Computed values

| Compound | Symmetry | Case | Functional | Remark | Result | experiment |
|---|---|---|---|---|---|---|
| ordered Hf2.5Zr0.5Se4 | P1 | uniaxially strained by +0.5% along [001] | DFT (r2SCAN) | - | cell parameter a 7.262 angstrom; b-axis length 7.360 angstrom; length of lattice vector c 7.465 angstrom; crystallographic density Dx 8.702 g/cc; nearest-neighbor distance averaged over all atoms 2.670 angstrom; shortest Se–neighbor distance in the first coordination shell 2.635 angstrom | - |
| PbSi9C2 | P3m1 | - | r²SCAN+rVV10 | - | enthalpy of formation 0.7 eV/atom | - |
| TaW2Mo5 | P42/mmc | - | WC | doubtful: it includes the strain energy of another functional's geometry | enthalpy of formation -0.1 eV/atom | - |
| FeCl2F6 | R-3 | - | r²SCAN+D3(BJ) | doubtful | nearest-neighbor distance averaged over all atoms 1.790 angstrom; cell parameter a 7.236 angstrom; mean distance between the iron site and the 6 closest atoms 1.760 angstrom | - |
| Ca2HfS4 | Pbam | - | PET-OMAD-S (machine-learned potential) | - | bulk modulus B0 60 GPa | - |
| FeCo5Ga4 | P4/mmm | (100) plane strained biaxially by +1.6% | DFT-PBEsol | - | density of states within about 0.2 eV of the Fermi energy 0.528 states/eV per atom; electron spin polarization in an energy window around EF 9.23 %; largest local magnetic moment (spin contribution) 2.772 Bohr magnetons; average in-plane stress (σxx + σyy)/2 (tensile > 0) 3.568 GPa | - |
| infinite-layer CaFeO2 | P4/mmm | pressurized to 4 GPa | OFR2 | - | calculated bandgap 0.0 eV | - |
| Nb3Mo2WC2N4 | Cm | - | AM05 | - | density of states within about 0.4 eV of the Fermi energy 0.304 states/eV per atom | - |
| TaPtSe4 | C2/c | - | HSE06+D3(BJ) | doubtful: it includes the strain energy of another functional's geometry | enthalpy of formation -0.5 eV/atom | - |
| ordered Ga2Al1.5In0.5As3Bi | Cm | - | PET-OMAD-S (machine-learned potential) | - | G_VRH 28.57 GPa; Hill-averaged Young's modulus 73.10 GPa; VRH Poisson's ratio 0.279; speed of sound (longitudinal, polycrystalline) 4.135 km/s; polycrystalline transverse sound velocity 2.288 km/s; elastic-constant Debye temperature TD 257.8 K | - |
| C6H3Cl3 | C2/c | -0.8% biaxial strain in the (001) plane | PET-OMat-S+D3(BJ) (machine-learned potential) | - | volume 14 Å^3/atom | - |
| C3H12GaN | R3m | at 8 GPa | rVV10 | doubtful | reciprocal of the direction-averaged inverse hole effective mass 1.014 m0 | - |
| ordered In0.75Ga0.25As | Amm2 | - | r²SCAN50 | - | calculated minimum direct energy gap 2.981 eV | In0.75Ga0.25As (alloy, F-43m): band gap 0.57 eV (12 K, band-to-band photoluminescence peak) |
| Ni4P2O9 | Pnma | - | hybrid DFT (HSE06) | - | magnetic moment 0.5 μB per atom | - |
| Ca2YSbO6 | Fm-3m | - | DFT-PBEsol | - | volume 14 Å^3/atom | - |
| CsYCl2Br2 | R3m | - | DFT-PBEsol | - | volume 33 Å^3/atom | - |
| ScNbN2 | P3m1 | - | revTPSS | doubtful: it includes the strain energy of another functional's geometry | ΔE vs. P63/mmc order 231.0 meV atom⁻¹ | - |
| C | C2/m | uniaxially strained by +0.5% along [100] | DFT (r2SCAN) | - | average electron effective mass 0.43 m0 | unstrained C (diamond, Fd-3m): electron mass 0.386 m_e (single crystal, conductivity, time-resolved cyclotron resonance) |
| Sc5Bi4Se | I4/m | - | DFT-PBEsol | - | volume 25 Å^3/atom | - |
| MnCo2InN | P4/mmm | - | vdW-DF2 | - | density of states within about 0.2 eV of the Fermi energy 1.027 states/eV per atom; electron spin polarization in an energy window around EF -14.65 %; largest local magnetic moment (spin contribution) 2.130 Bohr magnetons | - |
| Cd2AlIn3S8 | R-3m | - | DFT (LDA) | doubtful: it includes the strain energy of another functional's geometry | enthalpy of formation -0.8 eV/atom | - |
| Ti2Co3Zn | R-3m | - | SevenNet-l3i5 (machine-learned potential) | - | G_VRH 62.11 GPa; Hill-averaged Young's modulus 168.1 GPa; elastic stiffness coefficient c11 297.7 GPa; elastic stiffness coefficient c12 138.6 GPa; elastic stiffness coefficient c13 140.9 GPa; elastic stiffness coefficient c33 283.1 GPa | - |
| TiPtAl | P63/mmc | - | PBEsol+DMFT | - | maximum dynamically screened moment of a d shell in the paramagnetic state 0.240 Bohr magnetons; largest equal-time local magnetic moment of any d shell 1.624 Bohr magnetons; quasiparticle mass enhancement factor m*/mb 1.208 | - |
| Y2IrPd3 | R-3m | - | HISS | - | density of states within about 0.2 eV of the Fermi energy 0.509 states/eV per atom | - |
| AgCd5 | I4/mcm | - | hybrid DFT (HSE06) | - | calculated bandgap 0.0 eV | - |
| wurtzite BeO | - | uniaxially strained by -3.6% along [1-100] | Tersoff (force field) | - | volume 7 Å^3/atom | unstrained BeO (P63mc): volume 6.90 Å³/atom (diffraction) |
| TiNiGa | P-62m | - | DFT-PBEsol | - | density of states within about 0.2 eV of the Fermi energy 0.652 states/eV per atom | - |
| Co2Pd2Ni3 | Cm | - | DFT-PBEsol | - | speed of sound (longitudinal, polycrystalline) 5.807 km/s; polycrystalline transverse sound velocity 3.041 km/s; elastic-constant Debye temperature TD 445.8 K | - |
| ordered Mg0.25Zn0.75Te | P-4m2 | - | TASK | - | reciprocal of the direction-averaged inverse hole effective mass 0.335 m0 | - |
| SrCu2O2 | I41/amd | - | rigid-ion Morse (force field) | doubtful: it relaxed to a cell whose proportions differ from the given one's by over 8% | volume 14 Å^3/atom | - |
| TiRhPtCu | Pmmm | at 6 GPa | LDA+SOC | - | density of states within about 0.2 eV of the Fermi energy 0.205 states/eV per atom; ⟨vF⟩ 4.209 10⁵ m/s | - |
| Ca2Hf2ZrO8 | C2/m | - | MACE-MPA-0 (machine-learned potential) | - | enthalpy of formation -3.5 eV/atom | - |